* CsHO in #36: DFT-HSE06 calculated minimum vertical band gap 5.430 eV
* CaMg5P4 in P-3m1: DFT-HSE06 calculated minimum vertical band gap 2.789 eV
* Ba2CN2BrI in #8, at 1.5 GPa: DFT-HSE06 calculated minimum vertical band gap 5.093 eV
* rock-salt BaTe, at 2 GPa: GW (G₀W₀@PBE) calculated minimum vertical band gap 2.677 eV
* Hg3ZnS2Te2 in #25, biaxially strained by +2.4% in the (001) plane, cell otherwise fixed: DFT-HSE06 calculated minimum vertical band gap 0.158 eV
* Si2CN4 in Aea2, +1% biaxial strain in the (001) plane: DFT-r2SCAN calculated minimum vertical band gap 4.955 eV
* Sc3AlN4 in I4/mmm, at 5 GPa: TASK (remark: doubtful: the run may have ended in a false, metastable or unconverged electronic or spin state) calculated minimum vertical band gap 1.193 eV
* InGaY2N4 in #160, uniaxial strain ε = +2.4% along [11-20]: DD-r2SCANH calculated minimum vertical band gap 1.859 eV
* AlBN2 in #115, at 7.5 GPa: r2SCAN-L calculated minimum vertical band gap 3.426 eV
* Mg4ZnCdS6 in #12, at 20 GPa: DD-RSH-CAM calculated minimum vertical band gap 3.447 eV
* K2NaAsBr2Cl4 in #139: DFT-PBEsol calculated minimum vertical band gap 3.001 eV
* Mg2NaAlTe4 in #121, using the Mg2AgAlTe4 cell parameters: DD-PBE0 calculated minimum vertical band gap 3.714 eV
* SrCaYAgSe4 in #10, +1.6% (001) biaxial strain: PBE0 calculated minimum vertical band gap 2.956 eV
* MgTlF3 in #221, at 4 GPa: M06-SX calculated minimum vertical band gap 5.548 eV
* Bi2O2S in #58, uniaxial strain ε = +1% along [001]: RS-DDH calculated minimum vertical band gap 1.926 eV
* CdMgS2 in R3m: DD-r2SCANH calculated minimum vertical band gap 3.585 eV
* Rb2KTeH in #123, +3% [100] uniaxial strain, lateral dimensions fixed: DFT-HSE06 calculated minimum vertical band gap 3.323 eV
* chalcopyrite CuBSe2, -1.5% (100) biaxial strain: HISS+SOC calculated minimum vertical band gap 2.592 eV, energy relative to the unstrained structure 3.885 meV atom⁻¹, average in-plane stress (tensile positive) -2.499 GPa
* SrCa2Al2As4 in #12: DFT-PBEsol calculated minimum vertical band gap 0.633 eV
* anatase-type TaNO, -1.5% (001) biaxial strain: BEEF-vdW calculated minimum vertical band gap 2.136 eV [experimental value: unstrained TaNO (C2/m): smallest direct gap 2.59 eV (powder, optical)]
* In2GaAs2P in Cm: HISS calculated minimum vertical band gap 1.241 eV
* PbSn4SeTe4 in #107: HISS calculated minimum vertical band gap 0.482 eV, m_h* (harmonic average over directions) 0.095 m_e
* Pb2HgSn2S5 in #166: optB86b-vdW calculated minimum vertical band gap 0.353 eV
* BSe in #166, -0.8% (0001) biaxial strain: mBEEF (remark: doubtful: the cell may not be fully relaxed) calculated minimum vertical band gap 3.553 eV
* HgZn3S2Se2 in #6, +3% [100] uniaxial strain, lateral dimensions fixed: DFT-HSE06 calculated minimum vertical band gap 1.655 eV, energy relative to the unstrained structure 7.471 meV atom⁻¹, σ (uniaxial, tension positive) 3.400 GPa
* Cs2LiAlCl6 in Fm-3m: SCAN calculated minimum vertical band gap 4.680 eV
* NaLiCdTiO4 in #82, +1.5% (001) biaxial strain: DFT-HSE06 calculated minimum vertical band gap 5.302 eV
* Cs2SrPb2Se4 in C2/m, -1% biaxial strain in the (001) plane: DD-RSH-CAM calculated minimum vertical band gap 2.119 eV
* Cu2CdSnS2Se2 in #5: DFT-HSE06 calculated minimum vertical band gap 0.952 eV
* CaPb2SnTe4 in #123, +1.2% (001) biaxial strain: DFT (LDA) calculated minimum vertical band gap 0.783 eV
* KCd2GaSe4 in #82: DD-r2SCANH calculated minimum vertical band gap 1.996 eV
* ZnSiN2 in R-3m, at 8 GPa: HSE06@PBE calculated minimum vertical band gap 4.496 eV